Computed values

Cl₃PZn₃ (Pm)
functional: r²SCAN+rVV10
atomic volume: 23.5 Å³/atom

Ag₂AsAuS₄ (Pmn2₁)
functional: r²SCAN+rVV10
atomic volume: 21.7 Å³/atom

HgMo₆S₈ (P-1)
functional: r2SCAN
atomic volume: 20.2 Å³/atom

Li₉Si₂ (R-3m)
functional: PBE
atomic volume: 15.2 Å³/atom

Cs2NaInH6 (Fm-3m)
functional: r2SCAN
atomic volume: 17.4 Å³/atom

Mg₃PoSe₂ (Imm2)
functional: r²SCAN+rVV10
atomic volume: 29.1 Å³/atom

CeGd₂Pt₂ (R-3)
functional: r2SCAN
atomic volume: 25.2 Å³/atom

Hf₂SZr (R3m)
functional: r2SCAN
atomic volume: 20.5 Å³/atom

AsAuKRb (Pbcm)
functional: r²SCAN+rVV10
atomic volume: 30.2 Å³/atom

β-bismuth fluoride
functional: r2SCAN
atomic volume: 13.9 Å³/atom
expt.: BiF3 (Fm-3m): volume 12.09 Å³/atom (295 K, diffraction)

beryllium sulphate (BeSO₄) (P-43n)
functional: r2SCAN
atomic volume: 14.5 Å³/atom
expt.: BeSO4 (I-4): volume 11.59 Å³/atom (diffraction)

Pd₆Se (P4/mmm)
functional: PBE
atomic volume: 16.3 Å³/atom

CuLaSb₂ (P4/nmm)
functional: r²SCAN+rVV10
atomic volume: 24.8 Å³/atom

Co₂FeZn (Fm-3m)
functional: PBE
atomic volume: 11.6 Å³/atom

Ni₂O₆PbTe (Cmcm)
functional: r²SCAN+rVV10
atomic volume: 13.8 Å³/atom

lanthanum chromate(V) (LaCrO₄) (P6₂22)
functional: r²SCAN+U
atomic volume: 17.5 Å³/atom

elpasolite Cs₂F₆GdNa
functional: PBE
atomic volume: 19.9 Å³/atom

B₂BaIr₅Ta (P4/mmm)
functional: PBE
atomic volume: 16.7 Å³/atom

Fe₃Nb₄ (P6/mmm)
functional: r2SCAN
atomic volume: 15.2 Å³/atom

LuMgRhSn (F-43m)
functional: PBE
atomic volume: 19.1 Å³/atom

BeCaO₄Si (I-4)
functional: r2SCAN
atomic volume: 11.5 Å³/atom

CuZn2AlSe4 (I-42m)
functional: r²SCANh
atomic volume: 22.1 Å³/atom

Cs2PdPb4 (I4/mcm)
functional: r²SCAN+rVV10
atomic volume: 42.1 Å³/atom

HfZrI6 (P31m)
functional: r²SCAN+rVV10
atomic volume: 38.0 Å³/atom

Rh₇Si₆Zr₄ (Im-3m)
functional: r2SCAN
atomic volume: 15.3 Å³/atom

Br₂Cl₄K₂Re (I4/m)
functional: r²SCAN+rVV10
atomic volume: 27.2 Å³/atom

BaP₂S₄Si₃ (P1)
functional: r²SCAN+rVV10
atomic volume: 22.2 Å³/atom

KFe3SiO7 (P312)
functional: r2SCAN
atomic volume: 12.2 Å³/atom

GdCuZn (Pnma)
functional: PBE
atomic volume: 19.4 Å³/atom

ClF₂Fe (C222₁)
functional: r²SCAN+U
atomic volume: 14.7 Å³/atom

Cs₃HoTe₃ (C2/m)
functional: PBE
atomic volume: 54.9 Å³/atom

zinc disulfide (ZnS₂) (P-42₁m)
functional: r²SCAN+rVV10
atomic volume: 20.0 Å³/atom